Calculated properties

We ran PBE on σ-AlTa2 [P4_2/mnm] (P = 2.5 GPa) and found that its density of states within about 0.4 eV of the Fermi level is 0.626 states/eV per atom.
We ran PBE on chromatite (calcium chromate(VI)) (-0.75% biaxial strain parallel to (001)) and found that its static dielectric constant is 8.9.
We ran PET-MAD-S 1.6 (machine-learned potential) on IrRuSi4 [R-3m] ((0001) biaxial strain, ε∥ = +1%, ε⊥ = 0) (remark: doubtful: it relaxed to a cell whose proportions differ from the given one's by over 8%) and found that its energy relative to the unstrained cell is 3.297 meV/atom and its mean in-plane stress, positive in tension is 3.387 GPa.
We ran TPSS on VTiO4 [P2_1/c] (-1.5% biaxial strain parallel to (001)) and found that its magnetic moment is 0.17 μB/atom.
When Sc2GaAlN4 [Cm] is calculated with WC, the hole mass (harmonic mean over directions) is 0.417 m_e.
We ran Stillinger-Weber (force field) on Cd2Zn3S4Se [R3m] and found that its volume is 22.1 Å³/atom.
In experiments on unstrained AgNbO3 (Pbcm), the volume is 12.15 Å³/atom (292 K, diffraction). When silver metaniobate (AgNbO3) [P4/mbm] (+1% biaxial strain parallel to (001)) is calculated with PBEsol, the volume is 12.1 Å³/atom.
When TiFeO3 (ilmenite, R-3) is measured, the ordered moment is 4 μB (for Fe). When TiFeO3 [R3c] is calculated with mBJ, the largest spin moment on one atom is 3.656 μB.